DFT results

crystal, space group, system, expt., functional, remark, result
monoclinic PtNi3GeSi3, Pm, -, -, rVV10, -, density of states within about 0.2 eV of the Fermi level 0.356 states/eV per atom
monoclinic ZrTaTi2Ge2Si6, C2, -, -, PET-OMat-S (machine-learned potential), -, volume 15.4 Å³/atom
SiGe, Pmma, -0.8% uniaxial strain along [001], -, GGA-PBE, -, lowest optical phonon at the zone centre (negative if imaginary) 98.20 cm⁻¹
monoclinic ZrPdSe4, P2/m, -1.2% uniaxial deformation along [001], -, rev-vdW-DF2, -, volume 22.5 Å³/atom
RbInTe2, I4/mcm, -, -, GGA-PBE, -, volume 38.6 Å³/atom
tolbachite (cupric chloride), -, -, volume 21.92 Å³/atom (diffraction), rev-vdW-DF2, -, volume 21.4 Å³/atom
tetragonal GeBiInS4, I-4m2, -, -, PET-OMat-S (machine-learned potential), -, lowest optical phonon at the zone centre (negative if imaginary) -156.7 cm⁻¹
8H-zinc sulphide, -, +1.6% (0001) biaxial strain, "unstrained ZnS (8-layer polytype, P63mc): volume 19.71 Å³/atom (diffraction)", r²SCAN, -, volume 20.0 Å³/atom
rhombohedral AlAg, R-3m, -, -, revPBE, -, volume 17.3 Å³/atom
tetragonal Pb2HfTiO6, P4/mmm, -, -, GGA-PBEsol, -, formation energy -2.50 eV/atom
monoclinic GaAlSb2, C2/m, +2% biaxial (001) strain at constant perpendicular cell length, -, GGA-PBE, doubtful, energy relative to the unstrained cell 7.649 meV/atom
tetragonal tantalum arsenide (TaAs), I4_1md, +1% (001) biaxial strain, -, MACE-MPA-0 (machine-learned potential), -, "energy relative to the unstrained cell 4.536 meV/atom; mean in-plane stress, positive in tension 4.147 GPa"